Computed values

[r²SCANh] anatase TiO2 [I41/amd]: mean atomic volume = 11.3 Å^3/atom [expt.: volume = 11.35 Å³/atom (298 K, diffraction)]
[r²SCAN+rVV10] Co2Ge5Li3Ni3ScTi4 [P1, triclinic]: mean atomic volume = 13.2 Å^3/atom
[rev-vdW-DF2] AlB4Be [Cmcm, orthorhombic]: mean atomic volume = 8.1 Å^3/atom
[DFT-r2SCAN] Be2GeO4 [Pnma, orthorhombic]: mean atomic volume = 9.1 Å^3/atom
[r²SCAN+rVV10] AgAs2AuTe2 [C2, monoclinic]: mean atomic volume = 25.5 Å^3/atom
[DFT-r2SCAN] AuHfTa [P4/nmm, tetragonal]: mean atomic volume = 18.9 Å^3/atom
[DFT-r2SCAN] Cu3GaIn8Se14 [P1, triclinic]: mean atomic volume = 27.6 Å^3/atom
[r²SCAN+U] K3CuO3 [P42/mnm]: mean atomic volume = 17.4 Å^3/atom
[HSE06+D3] Mo3S6Se2W [R3m, rhombohedral]: mean atomic volume = 17.2 Å^3/atom
[r²SCAN+rVV10] SeSi2Te5Tl4 [P-1, triclinic]: mean atomic volume = 31.4 Å^3/atom
[r²SCAN+U] Cl2NiO4 [C2/c, monoclinic]: mean atomic volume = 14.5 Å^3/atom
[r²SCAN+rVV10] PtSnTe [Pca21]: mean atomic volume = 23.1 Å^3/atom